DFT results

The (11-20) surface of Si3Ge2Sn (P3m1) (8.1 Å film, hydrogen-capped) was studied in GGA-PBE, where its film thickness t between the outermost non-hydrogen atom centers equals 6.531 Å and its smallest separation between two non-hydrogen atoms equals 2.369 Å.

Within GGA-PBE, ordered Ga₀.₂₅Al₀.₇₅N (Cm) is found to have an a of 11.53 Å, a lattice parameter b of 3.150 Å, a cell length c of 5.453 Å, a density ρ of 3.931 g/cm^3, an average distance from each atom to its closest neighbor of 1.909 Å and a lattice parameter β (conventional cell) of 118.2 degrees.

Within GGA-PBEsol, La2BrCl5 (Pm) is found to have a formation energy from the elements of -2.5 eV per atom.

The (110) facet of aluminium nitride (AlN) (F4̄3m) (9.3 Å film) was studied in GGA-PBE (remark: doubtful: it includes the strain energy of another functional's geometry), where its surface energy equals 2.3 J/m^2.

Sb on the Se site in Se₂Te₂VW (P6̄m2) (1 in 8) was studied in optB86b-vdW (remark: doubtful: it includes the strain energy of another functional's geometry), where its substitution energy equals 1.8 eV.

Within HSE, the (100) facet of hafnium(IV) oxide (HfO₂) (Pca2₁) (10.5 Å film) is found to have a VBM depth below vacuum of 8.1 eV.

Within GGA-PBE, Bi on the Mo site in 2H-moly disulfide (P6₃/mmc) (under +1% of biaxial strain in the (0001) plane, 1 in 8) is found to have a largest atomic spin magnetic moment of 0.222 μ_B.

A neutral Se-site vacancy in ordered GaTe₀.₂₅Se₀.₂₅S₀.₅ (P3m1) (32-atom cell) was studied in PBE+D3(BJ), where its average nearest-neighbor outward relaxation at the defect site equals -0.192 Å and its maximum host-atom displacement equals 0.197 Å.

Neutral interstitial H in manganese monoselenide (MnSe) (R3̄m) (28-atom cell) was studied in GGA-PBEsol, where its computed gap between the highest occupied and lowest unoccupied levels equals 0.168 eV.

Within r²SCAN, the (010) facet of GePdPtSi (Pmc2₁) (18.3 Å film) is found to have an average distance from each atom to its closest neighbor of 2.445 Å, a distance between the top and bottom atomic planes of the slab of 17.11 Å and a shortest interatomic distance of 2.357 Å.

Within PET-OMat-S+D3(BJ) (machine-learned potential), hafnium(IV) chloride (HfCl₄) (P2/c) is found to have a cell volume per atom of 27 A^3/atom. When it is measured, the volume is 27.35 Å³/atom (diffraction).

The (100) facet of anti-K2NiF4-type Ca₄OP₂ (11.1 Å film) was studied in HSE, where its VBM depth below vacuum equals 3.2 eV.